crystal; symmetry; case; theory; remark; ionization potential (IP) [eV]; observed
Na2O5Te2; C2/c; (100) face, outermost layer O, subsurface NaO, from the bulk band edges; r²SCAN; -; 5.70; -
Ba2CaWO6; I4/m; (001) surface, ending in half a plane of Ba over O, from the bulk band edges; HSE; -; 4.89; -
stannite CdCu2GeSe4; -; (101) face, outermost layer a half layer of Cd, subsurface Se, from the bulk band edges; r²SCAN; -; 4.88; -
YAl3Cl12; P3112; (10-12) surface, ending in Cl over 2 Cl, from the bulk band edges; HSE; -; 9.03; -
2H-S2W; -; (0001) face, outermost layer S, subsurface W, from the bulk band edges; HSE; -; 5.47; S2W (R3m): ionisation energy = 5.74 eV (film, 1 layer)
Mg2ZnSeS2; Cmc21; (010) surface, ending in Mg2ZnSeS2 over Mg2ZnSeS2, from the bulk band edges; r²SCAN; -; 6.52; -
C2H8Br3CuNO; P-1; (001) face, outermost layer Br, subsurface H and Cu, from the bulk band edges; r2SCAN+rVV10; -; 6.66; -
As4BeCdGe2; I-4; (001) face, outermost layer a half layer of As, subsurface BeGe, from the bulk band edges; HSE; -; 5.46; -
C14H10Li2O6; P21/c; (10-2) surface, ending in H over H and 2 C, from the bulk band edges; HSE; -; 5.55; -
TaMoO4; Cmmm; (010) surface, ending in O over TaMoO2, from the bulk band edges; r2SCAN+U; -; 5.55; -
GeNiO3; R-3; (0001) face, outermost layer Ni, subsurface 3 O, from the bulk band edges; r2SCAN+U; -; 5.76; -
CaCd2P2; P-3m1; (10-11) face, outermost layer Cd, subsurface P, from the bulk band edges; r²SCAN; -; 4.10; -
HgMg2S4Zn; I-42m; (001) face, outermost layer a half layer of HgZn, subsurface 2 S, from the bulk band edges; r²SCAN; -; 6.55; -
NaP2S6Tb; P-1; (101) face, outermost layer 2 S, subsurface S, from the bulk band edges; r²SCAN; 4f levels left out; 6.25; -
C9H11ClCuN6; Pmn21; (100) face, outermost layer H, subsurface H and N, from the bulk band edges; r2SCAN+rVV10; -; 5.19; -
HfMg6S8; Fm-3m; (210) face, outermost layer HfS2 (out of Mg2HfS4), subsurface Mg4S4, from the bulk band edges; HSE; -; 6.42; -
SeV; P63/mmc; (10-12) face, outermost layer Se, subsurface 2 V, from the bulk band edges; r²SCAN; -; 4.43; -
monoclinic Cl3CsSn; -; (010) face, outermost layer a half layer of Cs, subsurface SnCl, from the bulk band edges; r2SCAN+rVV10; -; 5.31; Cl3CsSn (Pm-3m): ionisation energy = 6.44 eV (film, UPS aligned with DFT DOS)
F5K2Ti; Pnma; (010) face, outermost layer a half layer of K2F, subsurface F, from the bulk band edges; r2SCAN+U; -; 3.23; -
Be4CdTe5; I-4m2; (100) face, outermost layer Be4CdTe5, subsurface Be4CdTe5, from the bulk band edges; HSE; -; 5.46; -
AgBaLaS3; Cmcm; (001) face, outermost layer a half layer of BaAgS, subsurface S, from the bulk band edges; r2SCAN+rVV10; -; 4.98; -
GaK3Te3; P21/c; (011) face, outermost layer Te, subsurface K and Ga, from the bulk band edges; r2SCAN+rVV10; -; 4.87; -
Ge4S3Se; P-1; (001) face, outermost layer 2 Ge, subsurface SeS, from the bulk band edges; r2SCAN+rVV10; -; 4.93; -
S3Sb4Se3; Pmc21; (001) face, outermost layer Se, subsurface Sb, from the bulk band edges; r2SCAN+rVV10; -; 5.32; -